Simulation summary

[MACE-MPA-0 (machine-learned potential)] Cd6S3SeTe2 [Pmm2]: mean atomic volume = 30 Å^3/atom
[MEAM (force field)] Pt₃Cu [Pmmm], under 2.5 GPa pressure: mean atomic volume = 14 Å^3/atom
[GFN1-xTB (tight binding)] GeSi₃C₃Sn [P3m1], biaxially strained by -1% in the (0001) plane: mean atomic volume = 14 Å^3/atom
[DFT-PBE] ordered Sn₀.₅Ge₀.₅Te [Cm], biaxially strained by +0.75% in the (001) plane: mean atomic volume = 31 Å^3/atom
[DFT-PBE] ordered CsCl₀.₅Br₀.₅ [P4mm], biaxially strained by -0.5% in the (001) plane: mean atomic volume = 39 Å^3/atom
[revPBE] VNbC₂ [P6̄m2], biaxially strained by -1% in the (0001) plane: mean atomic volume = 10 Å^3/atom
[DFT-PBE] TaNbC2 [P-6m2]: mean atomic volume = 12 Å^3/atom
[PET-OMAD-S+D3(BJ) (machine-learned potential)] Y2ScInN4 [I4/mmm], +2% biaxial strain in the (110) plane: mean atomic volume = 13 Å^3/atom
[DFT-r2SCAN] Sc₂TaVO₈ [I4̄]: mean atomic volume = 11 Å^3/atom
[PET-OMAD-S (machine-learned potential)] NaBiHf₂O₆ [P4/mmm]: mean atomic volume = 13 Å^3/atom
[TPSS] NaLiTa₂S₆ [Cmmm]: mean atomic volume = 20 Å^3/atom
[DFT (LDA)] Ba₂ZrMoO₆ [Fm3̄m]: mean atomic volume = 13 Å^3/atom
[DFT-PBEsol] YbSi [Cmcm]: mean atomic volume = 22 Å^3/atom
[DFT-PBEsol] LiNbO₃ [C2/m], +0.8% [010] uniaxial strain: mean atomic volume = 12 Å^3/atom; vs measured: unstrained LiNbO3 (R3c): volume 10.62 Å³/atom (293 K, diffraction)
[AM05] Ta₂W₃ [C2/m]: mean atomic volume = 16 Å^3/atom
[DFT-r2SCAN] Pb₂AlTaO₆ [P4/mmm]: mean atomic volume = 12 Å^3/atom
[DFT-PBEsol] NaTl-type LiGa (remark: doubtful): mean atomic volume = 15 Å^3/atom; vs measured: volume 14.67 Å³/atom (diffraction)
[PET-OMAD-S (machine-learned potential)] Y₃C₂I [P3̄m1]: mean atomic volume = 20 Å^3/atom
[rev-vdW-DF2] InScAsCl [R3m], under 2 GPa pressure: mean atomic volume = 27 Å^3/atom
[DFT-PBEsol] MgSiO₃ [C2/m], +1.5% [010] uniaxial strain: mean atomic volume = 10 Å^3/atom; vs measured: unstrained MgSiO3 (Pbca): volume 10.41 Å³/atom (diffraction)
[PET-OMat-S (machine-learned potential)] ordered Ge₀.₂₅Sn₀.₇₅O₂ [Cmmm]: mean atomic volume = 12 Å^3/atom
[PET-OMat-S (machine-learned potential)] Ti₆NbN₇ [R3̄m]: mean atomic volume = 10 Å^3/atom
[SevenNet-0+D3(BJ) (machine-learned potential)] KPbCO₃F [P6̄m2]: mean atomic volume = 17 Å^3/atom
[DFT-PBEsol] Ba2ZrTiO6 [P4/mmm]: mean atomic volume = 14 Å^3/atom